Computed values

PBEsol run on Be1 Cs1 P1 in P4/nmm finished: lowest zone-center optical phonon frequency (negative if imaginary) = 56.35 cm-1
r2SCAN+D3(BJ) run on ordered Cd₀.₅Zn₀.₅S in Pmn2₁ finished: ε(0) = 8.8
HSE06 run on Hf1 Nb1 Te6 Zr1 in P3m1 (remark: doubtful: it includes the strain energy of another functional's geometry) finished: formation energy from the elements = -0.83 eV atom⁻¹
r2SCAN run on Ba1 In2 Te4 in P4/nbm finished: directional harmonic mean hole mass ⟨1/mh*⟩⁻¹ = 0.711 mₑ
PBEsol+D3(BJ) run on CaIn2O4 in P21/m finished: theoretical energy band gap = 1.98 eV; vs experimental value: CaIn2O4 (orthorhombic, Pnma): band gap 3.88 eV (powder, diffuse reflectance)
HSE06+D3 run on 1T-tin disulfide, biaxial ε∥ = +1.6%, (101̄0) plane finished: atomic volume = 24.0 A^3/atom
r2SCAN run on Li2Au2TiS4 in I-42m finished: density = 5.237 g/cm3, mean NN distance = 2.386 Å, a-axis lattice constant = 5.853 Å, cell parameter along the c axis = 10.81 Å, average distance from Au to its 4 nearest neighbors = 2.518 Å
PET-MAD-S 1.6 (machine-learned potential) run on Sc8In2AlGa in Imm2 finished: arithmetic mean of the Voigt and Reuss shear moduli = 39.80 GPa, Young's modulus (Voigt–Reuss–Hill average) = 99.69 GPa, largest normal-mode wavenumber at the simulation cell's Brillouin-zone center = 278.5 cm-1, energy of mixing ΔE_mix (reference states: Sc₄InAl and Sc₄InGa, both in space group P6̄m2) = -1.808 meV atom⁻¹, Poisson's ratio (Hill) = 0.252, polycrystalline P-wave velocity = 5.276 km/s
HSE06 run on Fe1 O3 Pb1 in Pm3̄m finished: theoretical energy band gap = 0.00 eV
HSE06 run on ordered Sn₀.₂Si₀.₃Ge₀.₅ in R3m finished: formation energy from the elements = 0.09 eV atom⁻¹
r2SCAN run on SrCaHf2N4 in P4mm, +1.6% biaxial strain in the (001) plane finished: out-of-plane strain normal to (001) = -1.387 %
optB88-vdW run on Mg1 Si2 Y1 Zn1 in Pmmm finished: average DOS within approximately ±0.4 eV of the Fermi level = 0.334 states/eV per atom